| compound | symmetry | system | functional | remark | result | experimental value |
|---|---|---|---|---|---|---|
| orthorhombic Mg1 S1 Se1 Sn1 | Pmm2 | - | DFT (PBEsol) | - | volume 22.8 Å³ per atom | - |
| TaTiN2 | P-6 | - | DFT (PBEsol) | - | volume 10.7 Å³ per atom | - |
| cubic BaSe (barium selenide) | Fm$\bar{3}$m | at the lattice parameters of BaTe | DFT (PBEsol) | without LO-TO splitting | highest zone-center phonon 63 cm⁻¹ | - |
| tetragonal Al1 In1 N4 Sc2 | I$\bar{4}$m2 | - | mBJ | - | electron effective mass 0.57 electron masses | - |
| tetragonal O6 Sr1 Ti3 | P4/mmm | - | r²SCAN+rVV10 | - | formation energy -3.08 eV per atom | - |
| B2 MgAu | - | (111)-plane biaxial strain: -3% | revPBE+D3(BJ) | - | volume 16.1 Å³ per atom | unstrained MgAu (Pm-3m): volume 17.31 Å³/atom (diffraction) |
| RbSr2AsBr2 | P-6m2 | - | r2SCAN meta-GGA | without LO-TO splitting | highest zone-center phonon 181 cm⁻¹ | - |
| trigonal ordered In$_{0.25}$Ga$_{0.75}$Se | P3m1 | - | DFT-LDA | - | hole mass (harmonic mean over directions) 0.119 m_e | - |
| trigonal Cd5 Hg1 S2 Se4 | P3m1 | - | Stillinger-Weber (force field) | - | bulk modulus 56 GPa | - |
| hexagonal Ga3 N1 Se3 | P$\bar{6}$2m | P = 4.5 GPa | PET-OMat-S+D3(BJ) (machine-learned potential) | - | volume 21.9 Å³ per atom | - |
| rhombohedral ordered NaCl$_{0.8}$Br$_{0.2}$ | R$\bar{3}$m | (0001)-plane biaxial strain: -1.5% | optB88-vdW | - | calculated smallest direct gap 4.186 eV | - |
| MgSiN2 | P-6m2 | - | DFT (PBEsol) | - | density 2.576 g/cm³; mean distance to the nearest neighbour 1.856 Å; lattice constant a 3.215 Å; lattice constant c 5.788 Å; mean distance from the Mg site to its 3 nearest neighbours 1.856 Å | MgSiN2 (Pna21): density 3140 kg/m³, or 3.14 g/cm³ (ceramic, 300 K) |
| monoclinic S4 Se2 Sn3 | Cm | (001)-plane biaxial strain: -2.25% | DFT-LDA | doubtful | electron effective mass 0.31 electron masses | - |
| GeSiO4 | P-6m2 | - | r2SCAN meta-GGA | doubtful | hole mass (harmonic mean over directions) 1.877 m_e | - |
| ordered MoS$_{0.5}$Se$_{1.5}$ | - | 2D sheet, uniaxial ΔL/L$_0$ = +2% along the in-plane direction orthogonal to a shortest lattice vector | HSEsol | doubtful | ionization energy 5.80 eV | - |
| rhombohedral Mn1 Ni2 O6 Ti1 | R3 | - | PET-OMat-S (machine-learned potential) | - | lowest optical phonon at the zone centre (negative if imaginary) 180.7 cm⁻¹ | - |
| orthorhombic Ta$_2$O$_5$ (tantalum pentoxide) | Cmmm | - | DFT (PBEsol) | - | lattice constant a 3.845 Å; lattice constant b 13.02 Å; lattice constant c 3.866 Å; density 7.584 g/cm³; mean distance to the nearest neighbour 1.936 Å | Ta2O5 (phase not stated): density 8.2 g/cm³ (given as specific gravity) |
| Cu2InGaS4 | I-4 | - | DFT (PBEsol) | - | volume 19.5 Å³ per atom | - |
| rhombohedral ZnSnAs$_2$ (zinc tin arsenide) | R3m | - | DFT (PBEsol) | doubtful: it includes the strain energy of another functional's geometry | formation energy -0.11 eV per atom | ZnSnAs2 (I-42d): formation enthalpy -58.6 kJ/mol |
| orthorhombic Cu1 La1 O4 Y1 | Aem2 | (010)-plane biaxial strain: -1.2% | DFT (PBE) | - | volume 13.1 Å³ per atom | - |
| orthorhombic potassium thioantimonate | - | (001)-plane biaxial strain: +1% | DFT (PBE) | - | longest distance from S to its first shell of neighbours 2.377 Å; strain normal to the (001) plane -0.413 % | - |
| brannerite-type CuV2O6 | C2/m | - | DFT (PBEsol) | not the ground state | largest spin moment on one atom 0.570 μB | CuV2O6 (triclinic, P-1): ordered moment 0.72 μB (for Cu, 0 K, powder neutron diffraction with NMR extrapolation) |
| trigonal Cl9 K3 Sb2 | P321 | (0001)-plane biaxial strain: -3% | r2SCAN meta-GGA | - | electron effective mass 0.97 electron masses | - |
| orthorhombic C1 N2 Ta3 | Amm2 | - | PET-OMat-S (machine-learned potential) | - | volume 11.7 Å³ per atom | - |
| triclinic Ni3 O8 Ta2 | P$\bar{1}$ | - | PBE+U | - | magnetic moment 0.46 μB per atom | - |
| c-boron nitride | - | - | GW (G0W0@PBE) | - | calculated band gap 6.03 eV | band gap 6.36 eV (cubic) |
| delafossite-type copper tantalum nitride | - | (0001)-plane biaxial strain: -1.2% | r2SCAN meta-GGA | - | volume 12.2 Å³ per atom | unstrained CuTaN2 (R-3m): volume 12.38 Å³/atom (293 K, diffraction) |
| rhombohedral ordered Ga$_{0.8}$Al$_{0.2}$P | R3m | [11$\bar{2}$0]–[1$\bar{1}$00] shear strain: +2.25% | LAK | - | electron effective mass 0.36 electron masses | - |
| cubic Fe3 Ni1 | Fm$\bar{3}$m | P = 9 GPa | DFT-LDA | - | magnetic moment 2.04 μB per atom | - |
| MgZnO2 | P3m1 | - | PBE+D3(BJ) | - | energy relative to the R3m structure -27.41 meV/atom | - |
| tetragonal Co3 Pd3 Pt2 | P4mm | - | EAM (force field) | - | bulk modulus 228 GPa | - |
| Hf2Si3C5 | R3m | - | DFT (PBE) | - | formation energy -0.08 eV per atom | - |